Calculations on Mg2SnSiN4 (space group No. 121) (at 5 GPa) with r²SCAN yield a lowest optical phonon at the zone centre (negative if imaginary) of 211.5 cm⁻¹, a mean lattice thermal conductivity at 300 K of 56.54 W/(m K), a lattice thermal conductivity across the c axis at 300 K of 60.74 W/(m K), a lattice thermal conductivity along the c axis at 300 K of 48.14 W/(m K) and a mean lattice thermal conductivity at 300 K with a single isotope of each element of 63.66 W/(m K). Calculations on AuSnSb (space group F-43m) with MS-B86bl (remark: doubtful) yield a density of states within about 0.2 eV of the Fermi level of 0.342 states/eV per atom. Calculations on Sb2Al2N3P (space group No. 156) with SevenNet-l3i5 (machine-learned potential) (remark: doubtful: it relaxed to a cell whose proportions differ from the given one's by over 8%) yield a formation energy of -0.40 eV/atom. With r2SCAN+D3(BJ), we obtain for Li2BiSbO4 (space group No. 10) a lowest optical phonon at the zone centre (negative if imaginary) of -313.7 cm⁻¹, a mean electronic relative permittivity of 6.019 and a long-wavelength refractive index (mean over directions) of 2.453. Calculations on the strontium gold germanide Sr2Au3Ge (space group No. 166) with PET-OMat-S (machine-learned potential) yield a lowest optical phonon at the zone centre (negative if imaginary) of 14.76 cm⁻¹. With HSE06, we obtain for ZrPt2Zn (space group P4/mmm) an elastic constant C13 of 146.1 GPa, an elastic constant C33 of 296.8 GPa, an elastic constant C44 of 60.06 GPa, a Poisson's ratio (Hill average) of 0.343, a longitudinal speed of sound in a polycrystal of 4.431 km/s and a transverse speed of sound in a polycrystal of 2.164 km/s. With PBEsol, we obtain for CaMgLaWO6 (space group Cm) a bulk modulus of 140 GPa. With HSE06, we obtain for the potassium lanthanum selenide KLaSe2 (space group No. 166) (on the lattice of KSmSe2) a computed band gap of 2.86 eV. With r²SCAN, we obtain for intermetallic Ta5Mo3 (space group No. 123) a density of states within about 0.2 eV of the Fermi level of 0.890 states/eV per atom. With PBEsol, we obtain for ReIr5 (space group Cmmm) (-1.5% biaxial strain in the (001) plane) a density of states within about 0.2 eV of the Fermi level of 0.756 states/eV per atom, an energy relative to the unstrained cell of 14.55 meV/atom and a mean in-plane stress, positive in tension of -11.28 GPa. With PBEsol, we obtain for the zirconium selenide ZrSe (space group No. 129) (remark: without LO-TO splitting) a highest zone-center phonon of 219 cm-1. With PBEsol, we obtain for Ir4As4Te3Se (space group No. 146) a volume of 19.1 Å³/atom. Calculations on the platinum gold nickel silicide PtAuNi2Si2 (space group No. 156) with PBEsol yield a volume of 13.7 Å³/atom. With SevenNet-l3i5+D3(BJ) (machine-learned potential), we obtain for La3NOS2 (space group C2/m) a lowest optical phonon at the zone centre (negative if imaginary) of 58.36 cm⁻¹. Experiment gives PbSe0.5Te0.5 (alloy, Fm-3m) a band gap of 0.3 eV (300 K, optical gap). Calculations on Pb2SeTe (space group No. 25) with WC yield a computed band gap of 0.19 eV. As measured, CuAlCl4 (Pna21) has a volume of 25.06 Å³/atom (293 K, diffraction). With HSE06, we obtain for cuprous aluminum chloride (space group No. 82) a volume of 27.9 Å³/atom. Calculations on GaAlB3N5 (space group No. 160) (at 20 GPa) with PBEsol yield a lowest optical phonon at the zone centre (negative if imaginary) of 112.5 cm⁻¹, a mean lattice thermal conductivity at 300 K of 100.2 W/(m K), a lattice thermal conductivity across the c axis at 300 K of 135.9 W/(m K) and a mean lattice thermal conductivity at 300 K with a single isotope of each element of 109.8 W/(m K). With SOGGA11, we obtain for Ti2VC2N (space group No. 12) a volume of 9.7 Å³/atom. With r²SCAN, we obtain for intermetallic Ti2InAl3 (space group No. 65) a density of 4.782 g/cm³, a mean distance to the nearest neighbour of 2.763 Å, a lattice constant a of 3.950 Å, a lattice constant b of 12.36 Å, a lattice constant c of 4.146 Å and a mean distance from the In site to its 12 nearest neighbours of 2.896 Å. Calculations on intermetallic TaNbWMo (space group No. 216) with PBEsol yield a density of states within about 0.2 eV of the Fermi level of 0.599 states/eV per atom, a mean Fermi velocity of 7.800 10⁵ m/s, a Drude plasma energy (mean over directions) of 8.170 eV and a resistivity times mean free path, ρλ (mean over directions) of 6.696 10⁻¹⁶ Ω m². With r²SCAN, we obtain for the potassium calcium cadmium antimonide K2CaCdSb2 (space group No. 115) (+1.2% uniaxial strain along [100]) (remark: without LO-TO splitting) a highest zone-center phonon of 208 cm-1. Calculations on Au4SnSiS6 (space group No. 8) with r²SCAN yield a formation energy of -0.33 eV/atom. With PBEsol, we obtain for Cu2InBSe4 (space group No. 82) a volume of 20.2 Å³/atom. With PBEsol, we obtain for CdZnS2 (space group P-4m2) a computed band gap of 1.35 eV.